DFT results

Compound & Symmetry & Case & Functional & Remark & Result & experiment \\
\hline
LuReNiAl & F$\bar{4}$3m, #216 & (001) in-plane biaxial strain of +1.2% & PET-MAD-S 1.6 (machine-learned potential) & - & cell volume per atom 15.8 Å3/atom & - \\
Ni$_2$Zn$_2$SbAs & P4mm, #99 & - & GGA-PBEsol & without LO-TO splitting & ω$_{max}$(Γ) 234 cm^-1 & - \\
SrCd$_3$F$_8$ & Pm$\bar{3}$m, #221 & - & PW91 & - & calculated smallest direct gap 3.492 eV & - \\
LiPdGa$_2$ & Fm$\bar{3}$m, #225 & - & GGA-PBEsol & - & a-axis lattice constant 6.093 angstrom; calculated density 7.423 g/cm3; nearest-neighbor distance averaged over all atoms 2.638 angstrom; shortest Pd–neighbor distance in the first coordination shell 2.638 angstrom; maximum distance from Pd to its first-shell neighbors 2.638 angstrom & a = 6.055 Å (diffraction) \\
LiPdGaF6 & P-31c & -1% biaxial strain in the (0001) plane & r²SCAN & - & a-axis lattice constant 5.015 angstrom; cell length c 9.287 angstrom; calculated density 4.878 g/cm3; nearest-neighbor distance averaged over all atoms 1.938 angstrom; shortest Li–neighbor distance in the first coordination shell 1.970 angstrom; maximum distance from Li to its first-shell neighbors 1.970 angstrom & unstrained LiPdGaF6 (P-31c): a = 5.057, c = 9.237 Å (single crystal, single-crystal four-circle diffractometry) \\
pyrargyrite (Ag3SbS3) & R3c & - & GGA-PBEsol & - & calculated electronic band gap 0.80 eV & band gap = 1.8 eV (pyrargyrite) \\
La$_2$ScFeO$_6$ & P4/mmm, #123 & P = 3 GPa & GGA-PBE & - & near-Fermi-level density of states (DOS, window half-width ≈ 0.2 eV) 0.404 states/eV per atom; near-E$_F$ spin polarization -77.19 % & - \\
Y$_5$LuTa$_2$O$_{14}$ & C2/m, #12 & - & GGA-PBEsol & - & calculated density 7.105 g/cm3; nearest-neighbor distance averaged over all atoms 2.079 angstrom; a-axis lattice constant 7.239 angstrom; cell parameter along the b axis 10.49 angstrom; cell length c 7.422 angstrom; interaxial angle β in the conventional cell 90.02 ° & - \\
zincblende GaP & F$\bar{4}$3m, #216 & - & DFT-LDA & - & bulk modulus B$_0$ 90 GPa & bulk modulus = 88 GPa (293 K) \\
Ga$_5$P$_2$As$_2$Sb & R3m, #160 & +3% (0001) biaxial strain, out-of-plane dimension fixed & GGA-PBE & - & nearest-neighbor distance averaged over all atoms 2.479 angstrom; shortest As–neighbor distance in the first coordination shell 2.508 angstrom; maximum distance from As to its first-shell neighbors 2.547 angstrom & - \\
Ti6AlN7 & C2/m & - & SevenNet-0 (machine-learned potential) & - & cell volume per atom 9.5 Å3/atom & - \\
Pb$_3$C$_2$Ge & Imm2, #44 & - & LAK & doubtful: it includes the strain energy of another functional's geometry & formation energy from the elements 1.17 eV per atom & - \\
Y$_3$LiAg$_2$Mg$_3$ & Amm2, #38 & - & GGA-PBEsol & - & calculated electronic band gap 0.00 eV & - \\
Mg$_6$CdZnO$_8$ & P4/mmm, #123 & [001] axis strained uniaxially by -2% & GGA-PBEsol & - & cell volume per atom 9.9 Å3/atom & - \\
SrZnOsO4 & I4mm & - & revPBE & - & calculated electronic band gap 0.00 eV & - \\
SnGe$_3$O$_8$ & Cmmm, #65 & [010] axis strained uniaxially by +1.2% & GGA-PBEsol & - & a-axis lattice constant 6.358 angstrom; cell parameter along the b axis 6.506 angstrom; cell length c 5.930 angstrom; calculated density 6.291 g/cm3; nearest-neighbor distance averaged over all atoms 1.912 angstrom; shortest Ge–neighbor distance in the first coordination shell 1.882 angstrom & - \\